Simulation summary

With LDA, we obtain for O (P42/mnm) (1.5 GPa) a maximum local spin moment of 0.565 μB. With HSE06, we obtain for B3P2Sb (Imm2) (2 GPa) a calculated minimum direct band gap of 1.432 eV. With HSE06, we obtain for Ca4Sc2Ga4O13 (I-42m) (remark: doubtful: it includes the strain energy of another functional's geometry) an energy of mixing ΔE_mix (reference states: Ca4Sc6O13 and Ca4Ga6O13, both in space group I-43m) of 3.982 meV/atom. Calculations on CaMgO2 (Pmmn) (+2.4% biaxial strain in (001), no Poisson relaxation) with rigid-ion Morse (force field) yield a strain energy per atom of 12.20 meV/atom and an average in-plane stress (tensile positive) of 6.584 GPa. Calculations on H2InI5 (P1) with r2SCAN+D3(BJ)+SOC yield an E_f of -0.5 eV/atom. Calculations on SnTe (R-3m) (+1.5% biaxial strain in (0001), no Poisson relaxation) with r2SCAN+rVV10 (remark: without LO-TO splitting) yield a highest Γ-point phonon frequency of 165 cm^-1. With SevenNet-0 (machine-learned potential), we obtain for CsK3H4S4 (R3m) an elastic stiffness c44 of 6.11 GPa, a Γ-point frequency of the computational cell's topmost phonon branch of 2632 cm^-1, an energy of mixing ΔE_mix (reference states: KHS and CsHS, both in space group R3m) of 18.77 meV/atom, a Voigt-Reuss-Hill Poisson ratio ν_VRH of 0.333, a longitudinal acoustic velocity (polycrystalline average) of 2.664 km/s and a polycrystalline transverse sound velocity of 1.334 km/s. With vdW-DF2, we obtain for rock-salt PbSe (Fm-3m) an average volume per atom of 33 Å³/atom. In experiments on it, the volume is 28.71 Å³/atom (diffraction). With LDA, we obtain for MgSn2S3 (I4/mmm) a calculated minimum direct band gap of 0.203 eV. With r2SCAN, we obtain for TiZrGe (P4/nmm) an average volume per atom of 18 Å³/atom. Calculations on CdPbS2 (R3m) (same cell size and shape as CdHgS2) with MACE-MPA-0 (machine-learned potential) (remark: without LO-TO splitting) yield a highest Γ-point phonon frequency of 317 cm^-1. With r2SCAN, we obtain for TaNb2VN4 (P3m1) an E_f of -1.3 eV/atom. Calculations on MgZrIrGa (F-43m) with PBEsol (remark: doubtful) yield a static dielectric constant ε0 of 36. Calculations on Cu2SiTe3 (Cm) with r2SCAN yield a calculated electronic band gap of 0.0 eV. Calculations on half-Heusler ScPdSb (F-43m) with PBEsol yield an E_f of -1.1 eV/atom. With SevenNet-0 (machine-learned potential), we obtain for RbBrF (I4/mmm) an average volume per atom of 29 Å³/atom. With r2SCAN-L, we obtain for Ir6SiGe (I-42m) (ε_[001] = +1.5%, uniaxial) an electronic density of states near the Fermi level (within about 0.2 eV) of 0.599 states/eV per atom, a strain energy per atom of 2.924 meV/atom and a σ (uniaxial, tension positive) of 4.766 GPa. With PBEsol, we obtain for CaMgPt2Al (I-4m2) an average volume per atom of 19 Å³/atom. With HISS, we obtain for YPd2Al3 (P6/mmm) (+3% biaxial strain in (10-10), no Poisson relaxation) (remark: without LO-TO splitting) a highest Γ-point phonon frequency of 407 cm^-1. With r2SCAN, we obtain for Rb3CuI2 (Immm) (biaxially strained by +1% in the (001) plane) a lowest Γ-point phonon frequency excluding acoustic modes (imaginary reported as negative) of 35.90 cm^-1. With LDA, we obtain for Ba2SnS3 (P-3m1) a directionally averaged hole effective mass (harmonic mean) of 1.462 m₀, a Hill-averaged shear modulus GH of 26.98 GPa, a modulus of elasticity (Hill average) of 69.55 GPa, an elastic stiffness c11 of 87.77 GPa and an elastic stiffness c12 of 30.84 GPa. With WC, we obtain for Heusler TiCo2Sn (Fm-3m) a total magnetic moment per atom of 0.5 Bohr magnetons per atom. Experiment gives it a saturation moment per atom of 0.5 μB (L2_1 Heusler). With PBEsol, we obtain for SrLaPd2As2 (C2/m) an electronic density of states near the Fermi level (within about 0.4 eV) of 0.362 states/eV per atom. With rSCAN, we obtain for Cd2Mg3S2Te3 (R3m) a calculated minimum direct band gap of 1.035 eV. Calculations on Sr2Ga3Ge (Pmm2) with r2SCAN+D3(BJ) yield an electronic density of states near the Fermi level (within about 0.2 eV) of 0.271 states/eV per atom. Calculations on SnPbAuCl7 (P1) with PET-MAD-S 1.6 (machine-learned potential) (remark: without LO-TO splitting) yield a highest Γ-point phonon frequency of 336 cm^-1. Calculations on CsCa2TaO5 (Immm) with vdW-DF3-opt2 (remark: without LO-TO splitting) yield a highest Γ-point phonon frequency of 713 cm^-1. Calculations on half-Heusler MgPtSn with PBEsol yield a lowest Γ-point phonon frequency excluding acoustic modes (imaginary reported as negative) of 145.3 cm^-1, an electron-phonon coupling strength λ of 0.328 and an electron mean free path λ (300 K) of 14.42 nm. Calculations on Al4PAsSb2 (R3m) with r2SCAN (remark: without LO-TO splitting) yield a highest Γ-point phonon frequency of 424 cm^-1. Calculations on CuAgZnSiTe4 (I-4) with HSE06 yield a Γ-point frequency of the computational cell's topmost phonon branch of 356.7 cm^-1 and an energy of mixing ΔE_mix (reference states: Cu2ZnSiTe4 and Ag2ZnSiTe4, both in space group I-42m) of 4.642 meV/atom. With PBEsol, we obtain for K3AlP2 (Ibam) (remark: without LO-TO splitting) a highest Γ-point phonon frequency of 372 cm^-1. With r2SCAN+D3(BJ), we obtain for Cu2VTeS3 (Cm) (biaxially strained by +0.75% in the (001) plane) an electronic density of states near the Fermi level (within about 0.2 eV) of 0.541 states/eV per atom, a strain energy per atom of 0.601 meV/atom and an average in-plane stress (tensile positive) of 0.645 GPa.